How well do first-principles methods describe sigma-Ni2P2O7?

Volume
- calculated, PBE+U: 10.72 Å³/atom
- calculated, r²SCAN+U+rVV10: 10.29 Å³/atom
- calculated, r²SCAN+U: 10.4 Å³/atom
- expt.: 10.42 Å³/atom (diffraction)
- expt.: 10.71 Å³/atom (diffraction)